First-principles data

InLiMn$_{2}$O$_{4}$ (Pmm2) / DFT (PBEsol) / crystal density: 5.666 g/cm³ / nearest-neighbor distance averaged over all atoms: 2.133 Å / a-axis length: 3.181 Å / cell parameter along the b axis: 4.260 Å / unit-cell parameter c: 6.393 Å / mean bond length between the In site and its 6 nearest neighbours: 2.216 Å
Ge3Sn (P-4m2) / DFT (PBE) / single-crystal elastic constant C33: 84.88 GPa / single-crystal elastic constant C44: 41.64 GPa / Hill-averaged Poisson ratio: 0.228 / calculated Vickers hardness (empirical relation): 5.110 GPa / longitudinal wave velocity of the polycrystalline aggregate: 4.302 km s⁻¹ / isotropic aggregate V$_{S}$: 2.552 km s⁻¹
rhombohedral Sb$_{2}$Se$_{3}$ / PBE+D3(BJ) (remark: without LO-TO splitting) / ω$_{max}$(Γ): 207 1/cm [measured: Sb2Se3 (Pnma): highest zone-centre phonon = 213 cm⁻¹ (at 300 K, by Raman spectroscopy, on a single crystal)]
FeV (Pm$\bar{3}$m) / DFT (PBE) / net magnetization: 0.39 μ_B/atom [measured: saturation moment per atom = 0.49 μB (CuZn type, 0 K, ordered state)]
HgK$_{6}$Te$_{4}$ (P6$_{3}$mc) / PET-MAD-S 1.6 (machine-learned potential) / volume: 40.2 A^3/atom
In$_{2}$N$_{4}$ScY (Pm), +3% biaxial strain in (001), no Poisson relaxation / DFT (PBEsol) / computed lowest direct band-gap energy E$_{dir}$: 1.018 eV
ZrNbRu2Si2 (Pm), +2% biaxial strain in the (010) plane, other dimensions held / PET-OMat-S (machine-learned potential) / energy difference ΔE with respect to the unstrained lattice: 16.69 meV/atom / average in-plane stress (σ$_{xx}$ + σ$_{yy}$)/2 (tensile > 0): 8.128 GPa
TiSiO4 (Cmmm), -3% biaxial strain in the (001) plane / DFT (LDA) / volume: 8.6 A^3/atom
Cu$_{2}$MnSiTe$_{4}$ (I$\bar{4}$2m), under 4 GPa / DFT (PBEsol) / net magnetization: 0.59 μ_B/atom
Ca2SeSO2 (R3m) / AM05 / ΔE$_{f}$: -1.72 eV atom⁻¹
FeMnNi$_{6}$ (Cmmm) / DFT (PBEsol) / first-shell Mn bond distance (max.): 2.492 Å
ordered Sn$_{0.5}$Ge$_{0.5}$C (Cm), +1% biaxial strain in (001), no Poisson relaxation / DFT (PBEsol) / computed bandgap energy: 1.80 eV
F$_{4}$KNaPd (Fmm2) / DFT (r2SCAN) / volume: 15.9 A^3/atom
Co2IrPd2Si5 (P4mm), at 3 GPa / DFT (PBEsol) / N(E) within ~0.2 eV of E$_{F}$: 0.565 states/eV per atom
IrMnNbNi (Pmm2), +0.5% [100] uniaxial strain / MACE-MPA-0 (machine-learned potential) / energy difference ΔE with respect to the unstrained lattice: 0.204 meV/atom / applied uniaxial stress (σ > 0 for tension): 0.914 GPa
Pb$_{2}$Te$_{5}$V$_{2}$ (P$\bar{3}$m1) / r²SCAN+rVV10 / N(E) within ~0.2 eV of E$_{F}$: 0.581 states/eV per atom / spin polarization near the Fermi level: 86.08 % / maximum atom-resolved spin moment: 2.296 μ_B
Cd$_{2}$MgTe$_{4}$Zn (Pm), under 3 GPa / DFT (r2SCAN) / CBM effective mass: 0.14 m_0
CaGe$_{2}$ (I4/mmm) / DFT (PBE) / volume: 22.4 A^3/atom
AuNiSe$_{2}$ (Amm2), under 3 GPa / DFT (PBE) / N(E) within ~0.4 eV of E$_{F}$: 0.777 states/eV per atom
Br$_{6}$GeK$_{2}$ (Fm$\bar{3}$m) / PET-OMat-S (machine-learned potential) / volume: 33.5 A^3/atom
ordered Hg$_{0.5}$Zn$_{0.5}$Te (P3m1) / DFT (r2SCAN) (remark: without LO-TO splitting) / ω$_{max}$(Γ): 170 1/cm
AlCdCuSc (F$\bar{4}$3m) / PET-OMat-S (machine-learned potential) / ΔE$_{f}$: -0.20 eV atom⁻¹
L12-ordered Fe$_{3}$Pt / rSCAN / net magnetization: 2.32 μ_B/atom [measured: saturation moment per atom = 2.2 μB (Cu3Au (L1_2) type, ordered, extrapolated to 0 K, magnetization)]
ordered W$_{0.75}$Mo$_{0.25}$O$_{3}$ (P4mm), ε$_{biax}$ = +2% in the (001) plane / WC (remark: doubtful: the gap is so narrow that the bands may be crossed or inverted) / computed bandgap energy: 0.13 eV
Bi2Te3-type In$_{2}$Te$_{3}$ / DFT (LDA) / N(E) within ~0.2 eV of E$_{F}$: 0.276 states/eV per atom
Hf7CN6 (R-3m), +2% biaxial strain in the (0001) plane, other dimensions held / DFT (r2SCAN) / nearest-neighbor distance averaged over all atoms: 2.285 Å / shortest Hf–neighbor distance in the first coordination shell: 2.280 Å / first-shell Hf bond distance (max.): 2.345 Å
CeLaSb$_{2}$Te$_{2}$ (P4mm), -1% [100] uniaxial strain / PET-OMat-S (machine-learned potential) / volume: 30.5 A^3/atom
FeIrMn2 (Fm-3m), -1% uniaxial strain along [001] / DFT (PBE) / crystal density: 11.69 g/cm³ / nearest-neighbor distance averaged over all atoms: 2.547 Å / shortest Mn–neighbor distance in the first coordination shell: 2.547 Å / first-shell Mn bond distance (max.): 2.547 Å / ⟨ε$_{⊥}$⟩: 0.436 %
CoO$_{3}$Sb (P4mm), ε$_{biax}$ = -1.6% in the (001) plane / rev-vdW-DF2 / a-axis length: 3.587 Å / unit-cell parameter c: 4.790 Å / crystal density: 6.162 g/cm³ / nearest-neighbor distance averaged over all atoms: 1.928 Å / shortest O–neighbor distance in the first coordination shell: 1.766 Å / first-shell O bond distance (max.): 2.194 Å
CuLi$_{2}$O$_{2}$Tl (I4mm) / MACE-MPA-0 (machine-learned potential) / K$_{0}$: 54 GPa
Ag$_{3}$Bi$_{2}$Cu$_{3}$ (Pmm2), ε$_{biax}$ = -3% in the (001) plane / DFT (PBE) / N(E) within ~0.2 eV of E$_{F}$: 0.403 states/eV per atom / energy difference ΔE with respect to the unstrained lattice: 9.142 meV/atom / average in-plane stress (σ$_{xx}$ + σ$_{yy}$)/2 (tensile > 0): -2.680 GPa
AlGaNSb (Pm) / DFT (PBE) / mean bond length between the N site and its 4 nearest neighbours: 2.006 Å